Calculations on Ho3TaO7 in P1 with HSE06 (remark: 4f levels left out) yield a computed Eg of 5.2 eV.

Calculations on SnP2O7 in P212121 with r2SCAN+rVV10 yield a ΔEf of -2.2 eV/atom.

Calculations on Mn2Co2PdSb2 in P-4m2 with r²SCAN yield a G of 53 GPa and a Young modulus of 138 GPa.

Calculations on Ca3YS4 in Pmmm with r²SCAN yield a theoretical density of 3.14 g cm⁻³, an E_compound − E_competing phases of 17 meV per atom, a cohesive energy per atom of 5.16 eV/atom and a D(EF) of 0.24 per eV per atom.

With r²SCAN, we obtain for Si5O4N4 in Pmc21 a theoretical density of 2.78 g cm⁻³, an E_compound − E_competing phases of 4 meV per atom and a cohesive energy per atom of 6.24 eV/atom.

Calculations on the He interstitial in V2Mo2C3 in C2/m with r²SCAN yield a He binding energy (one added atom) of -3.84 eV, a relaxation volume of one He interstitial of 9.5 Å3 and a change in total magnetization of the cell upon insertion of one He atom of 0.00 μB.

With r²SCAN, we obtain for the (110) surface of BaReO3 in Pm-3m (remark: may be polar) a surface energy σ of 1.8 J/m².

With r2SCAN+D4, we obtain for Nd2(C2H10N2)(SO4)4 in P-1 (remark: 4f levels left out) a computed Eg of 6.4 eV.

With a hybrid's calculation of manganese's light (HSE06 ΔSCF on r2SCAN+U's structure, scaled to measurement), we obtain for SrWO4 in P4/nbm an emission energy Eem of Mn²⁺ of 2.2 eV.

With an optimally tuned hybrid with spin-orbit coupling, we obtain for BaAu2GeSe4 in I222 a computed Eg of 1.3 eV.

With HSE06, we obtain for BaZnO2 in Cmcm a computed minimum direct band gap of 3.88 eV, a theoretical density of 6.28 g cm⁻³ and an E_compound − E_competing phases of 20 meV per atom.

Calculations on Hf2Si3As in Amm2 with r²SCAN yield a ΔEf of -0.5 eV/atom.

Calculations on Ba8Ru7O24 in P3m1 with r²SCAN yield a computed Eg of 0.1 eV.

With PBEsol, we obtain for the (001) surface of TiTa6MoP8 in Cmm2 a surface energy σ of 2.3 J/m².

Calculations on TaWSb in P4/nmm with r²SCAN yield a volume of 21 A^3/atom.

Calculations on Mg3Mn2Ti5N10 in Cm with r²SCAN yield a ΔEf of -1.4 eV/atom.

With r2SCAN+U, at the excited state's structure, we obtain for LaGdSiO5 in P21/c an E_CBM − E(Ce³⁺ 5d) of 0.73 eV.

Calculations on ScNb4Ge3 in I4/mcm with r²SCAN yield a volume of 17 A^3/atom.

As measured, LaMnSi (P4/nmm) has a work function of 3.2 eV. With r²SCAN, we obtain for the (101) surface of LaMnSi in Pnma a work function of 2.5 eV.

Calculations on BaSiSe3 in Pnma with r²SCAN yield a G of 21 GPa and a Young modulus of 52 GPa.

Calculations on the (001) surface plane of VO(AsO4) in P4/n with r2SCAN+rVV10 yield an ionisation potential from a semi-local functional of 9.10 eV and a CBM depth below vacuum (semi-local functional) of 6.79 eV.

With HSE06, we obtain for Mg3Sc4O6N2 in I4/mmm a computed Eg of 2.6 eV.

With RPBE, we obtain for Co3Ru3In2Al4 in P4/mmm (remark: on (001)) a potential of zero charge (RPBE) of -0.79 V and an EDL capacitance calculated with the RPBE functional of 18.4 μF/cm².

With r²SCAN, we obtain for Cu3Zn4 in I-43m a total magnetic moment per atom of 0.0 μB/atom.

With r2SCAN+rVV10, we obtain for LiInSeS in C2/m a bulk modulus B0 of 28 GPa.

With the study of a defect (r2SCAN, against HSE06's band edges), we obtain for the H interstitial in ZnBeTe2 in I-42d an energy of formation of the defect with the Fermi energy at the gap centre, in the growth limit that favours it of 1.85 eV.

Calculations on NaAg3Ru4O12 in R-3m with r²SCAN yield a maximum on-site magnetic moment of 1.44 μB, a net magnetization of 0.00 T and a ferromagnetic stabilization energy relative to the lowest competing magnetic order of -74 meV per magnetic atom.

With optB86b-vdW, we obtain for W2TeI2 in Cmcm a theoretical density of 8.29 g cm⁻³ and an E_compound − E_competing phases of 86 meV per atom.

Calculations on CdCoS2 in R-3m with r2SCAN+rVV10 yield a bulk modulus B0 of 94 GPa.

Calculations on Y5IrTe4 in C2/m with r²SCAN yield a computed Eg of 0.0 eV.

With r²SCAN, we obtain for BaGe6N8 in Imm2 a ΔEf of -0.2 eV/atom.

With r2SCAN+rVV10, we obtain for Sr6Nb2O11 in P1 a theoretical density of 5.10 g cm⁻³, an E_compound − E_competing phases of -8 meV per atom and a cohesive energy per atom of 6.18 eV/atom.